{"compound": "SrCo2GeN", "space_group": "No. 63", "method": "r2SCAN", "largest atomic moment [μB]": 1.26, "magnetisation [T]": 0.00, "size of the spin polarisation at Fermi level [%]": 0.00, "lead of parallel spins over the best other order [meV per magnetic atom]": -91}
{"compound": "Mn6Fe7", "space_group": "No. 166", "method": "r2SCAN", "largest atomic moment [μB]": 3.80, "magnetisation [T]": 0.00, "size of the spin polarisation at Fermi level [%]": 0.00}
{"compound": "YFe2Al", "space_group": "No. 51", "method": "r2SCAN", "remark": "the magnetic order is undecided", "largest atomic moment [μB]": 2.50, "magnetisation [T]": 0.71, "size of the spin polarisation at Fermi level [%]": 9, "lead of parallel spins over the best other order [meV per magnetic atom]": 3}
{"compound": "FeTaTe3", "space_group": "No. 11", "method": "r2SCAN+rVV10", "largest atomic moment [μB]": 2.78, "magnetisation [T]": 0.00, "lead of parallel spins over the best other order [meV per magnetic atom]": -92}
{"compound": "CaFe2As2", "space_group": "I4/mmm", "experimental value": "ordered moment = 0.8 μB (for Fe)", "method": "r2SCAN", "largest atomic moment [μB]": 2.80, "magnetisation [T]": 0.00, "size of the spin polarisation at Fermi level [%]": 0.00, "lead of parallel spins over the best other order [meV per magnetic atom]": -141}
{"compound": "spinel MnRh2O4", "method": "HSE06", "largest atomic moment [μB]": 4.07, "magnetisation [T]": 0.00, "lead of parallel spins over the best other order [meV per magnetic atom]": -10}
{"compound": "TmCoI", "space_group": "No. 164", "method": "r2SCAN+rVV10", "remark": "4f moments left out; the magnetic order is undecided", "largest atomic moment [μB]": 1.59, "magnetisation [T]": 0.17, "size of the spin polarisation at Fermi level [%]": 8, "lead of parallel spins over the best other order [meV per magnetic atom]": 0.0}
{"compound": "Li5Fe7O12", "space_group": "No. 5", "method": "r2SCAN+U", "largest atomic moment [μB]": 3.96, "magnetisation [T]": 0.69, "lead of parallel spins over the best other order [meV per magnetic atom]": -61}
{"compound": "double perovskite strontium copper tellurate", "experimental value": "ordered moment = 0.69 μB (tetragonal double perovskite, powder, for Cu, 1.5 K, neutron diffraction)", "method": "r2SCAN+U", "largest atomic moment [μB]": 0.73, "magnetisation [T]": 0.00, "lead of parallel spins over the best other order [meV per magnetic atom]": -3}
{"compound": "Co7Pd", "space_group": "No. 187", "method": "r2SCAN", "largest atomic moment [μB]": 1.99, "magnetisation [T]": 1.69, "size of the spin polarisation at Fermi level [%]": 69, "lead of parallel spins over the best other order [meV per magnetic atom]": 147}
{"compound": "Sr4Mo3O10", "space_group": "No. 139", "method": "r2SCAN", "largest atomic moment [μB]": 0.81, "magnetisation [T]": 0.00, "size of the spin polarisation at Fermi level [%]": 0.00}
{"compound": "CoTi5Se10", "space_group": "No. 2", "method": "r2SCAN", "largest atomic moment [μB]": 1.87, "magnetisation [T]": 0.00, "size of the spin polarisation at Fermi level [%]": 0.00, "lead of parallel spins over the best other order [meV per magnetic atom]": -18}
{"compound": "chromium(III) fluoride (CrF3)", "space_group": "No. 167", "experimental value": "ordered moment = 3 μB (for Cr, 4.2 K)", "method": "r2SCAN+U", "largest atomic moment [μB]": 2.40, "magnetisation [T]": 0.00, "lead of parallel spins over the best other order [meV per magnetic atom]": -7}
{"compound": "MnAl3", "space_group": "No. 187", "method": "r2SCAN", "largest atomic moment [μB]": 2.52, "magnetisation [T]": 0.07, "size of the spin polarisation at Fermi level [%]": 14, "lead of parallel spins over the best other order [meV per magnetic atom]": -41}
{"compound": "MgNi2O3", "space_group": "I4/mmm", "method": "r2SCAN", "largest atomic moment [μB]": 1.57, "magnetisation [T]": 0.00, "lead of parallel spins over the best other order [meV per magnetic atom]": -151}
{"compound": "AgFeF5", "space_group": "C2/c", "method": "r2SCANh", "largest atomic moment [μB]": 4.01, "magnetisation [T]": 0.00, "lead of parallel spins over the best other order [meV per magnetic atom]": -135}